Task: estimate the PBEsol result for GaAlN2 (space group Pmn21) (remark: without LO-TO splitting).
Answer: highest phonon wavenumber at q = 0 (without LO–TO splitting) 714 cm-1

Q: What does RPBE give for zinc-blende GaAs (space group F-43m) (+1% uniaxial strain along [110]) (remark: without LO-TO splitting)?
A: The highest phonon wavenumber at q = 0 (without LO–TO splitting) is 248 cm-1.
In the lab, unstrained GaAs (F-43m) shows a highest zone-centre phonon of 269 cm⁻¹ (far-infrared ellipsometry).

Q: What does LDA give for an ultrathin sheet of cuprous bromide (cell parameters taken from CuI) (remark: without LO-TO splitting)?
A: The highest phonon wavenumber at q = 0 (without LO–TO splitting) is 189 cm-1.

Q: What does PBE+D3 give for Cs2AuInBr6 (space group Fm-3m, cubic) (remark: without LO-TO splitting)?
A: The highest phonon wavenumber at q = 0 (without LO–TO splitting) is 150 cm-1.

Q: What does rigid-ion Morse (force field) give for zirconium orthogermanate (space group P4/nbm, tetragonal) (remark: without LO-TO splitting)?
A: The highest phonon wavenumber at q = 0 (without LO–TO splitting) is 942 cm-1.
Experiment gives ZrGeO4 (I41/a) a highest zone-centre phonon of 802 cm⁻¹ (powder, Raman spectroscopy).

Q: What does PBEsol give for rock-salt barium monotelluride (remark: without LO-TO splitting)?
A: The highest phonon wavenumber at q = 0 (without LO–TO splitting) is 96 cm-1.

Q: What does MACE-MPA-0 (machine-learned potential) give for Hf2Sn3O10 (space group Cmmm, orthorhombic) (remark: without LO-TO splitting)?
A: The highest phonon wavenumber at q = 0 (without LO–TO splitting) is 730 cm-1.

Q: What does PBEsol give for scandium oxide chloride (space group P4/nmm, tetragonal) (remark: without LO-TO splitting)?
A: The highest phonon wavenumber at q = 0 (without LO–TO splitting) is 620 cm-1.

Task: estimate the SevenNet-0 (machine-learned potential) result for γ-titanium monoaluminide (space group P4/mmm, tetragonal) (remark: without LO-TO splitting).
Answer: highest phonon wavenumber at q = 0 (without LO–TO splitting) 256 cm-1

Q: What does PBEsol give for B1 thallous chloride (cell parameters taken from KCl) (remark: without LO-TO splitting)?
A: The highest phonon wavenumber at q = 0 (without LO–TO splitting) is 90 cm-1.
Experiment gives unstrained TlCl (Pm-3m) a zone-centre TO phonon of 60.4 cm⁻¹ (low temperature).

Task: estimate the LDA result for W2MoCrN4 (space group P-3m1, trigonal) (remark: doubtful; without LO-TO splitting).
Answer: highest phonon wavenumber at q = 0 (without LO–TO splitting) 658 cm-1

Task: estimate the PBE result for TaGa3 (space group I4/mmm, tetragonal) (+2% (001) biaxial strain, out-of-plane dimension fixed) (remark: without LO-TO splitting).
Answer: highest phonon wavenumber at q = 0 (without LO–TO splitting) 209 cm-1